DFT results

We ran r²SCAN on Sc3MgSb3Te in P4/mmm and found that its V/N is 25.7 Å³ per atom. We ran r²SCAN on FeGe16Si6O44(PO4) in P1 and found that its V/N is 13.3 Å³ per atom. We ran r²SCAN+rVV10 on KSb in P2_1/c and found that its V/N is 37.5 Å³ per atom. Experiment gives it a volume of 37.39 Å³/atom (diffraction). When SnNb5S12 in Pmma is calculated with r²SCAN+rVV10, the V/N is 20.1 Å³ per atom. We ran r²SCAN on ZrWCo4 in F-43m and found that its V/N is 13.2 Å³ per atom. When P2Te3 in P2_1/c is calculated with HSE06+D3, the V/N is 26.4 Å³ per atom. We ran r²SCAN+U on BiFeO2(O2) in P2/c and found that its V/N is 14.1 Å³ per atom. We ran r²SCAN+rVV10 on Pb8Bi9Te9 in C2/m and found that its V/N is 34.4 Å³ per atom. When CaCdHf2O6 in R-3 is calculated with HSE06, the V/N is 13.4 Å³ per atom. We ran r²SCAN on Ge2Sb2O9 in C2/c and found that its V/N is 10.4 Å³ per atom. When Ca6IrGa2 in P-62m is calculated with r²SCAN, the V/N is 27.9 Å³ per atom. When CaCu3O4 in Pm-3n is calculated with r²SCAN+U, the V/N is 10.7 Å³ per atom. When ScZr2VN4 in I4/mmm is calculated with r²SCAN, the V/N is 11.3 Å³ per atom. When K3Cr2V2F13 in I4/mmm is calculated with r²SCAN, the V/N is 12.8 Å³ per atom. When Ir7Si4 in R-3m is calculated with r²SCAN, the V/N is 14.4 Å³ per atom. When Sn4Os3O14 in Pmn2_1 is calculated with r²SCAN, the V/N is 11.5 Å³ per atom. When La15CuO24 in C2 is calculated with HSEsol, the V/N is 17.7 Å³ per atom. When Mo4CrGe3 in I4/mcm is calculated with r²SCAN, the V/N is 14.7 Å³ per atom. When YCoGe2 in Cmcm is calculated with r²SCAN, the V/N is 17.5 Å³ per atom. We ran r²SCAN on WMoO6 in P1 and found that its V/N is 15.0 Å³ per atom. We ran r²SCAN+rVV10 on chalcopyrite LiGaTe2 and found that its V/N is 29.5 Å³ per atom. When Y6Ta5C11 in R-3m is calculated with r²SCAN, the V/N is 13.4 Å³ per atom. When CdZn2Sn3N6 in P31m is calculated with r²SCAN+rVV10, the V/N is 12.6 Å³ per atom. When Sm2BiSbO7 in C222_1 is calculated with r²SCAN, the V/N is 14.4 Å³ per atom.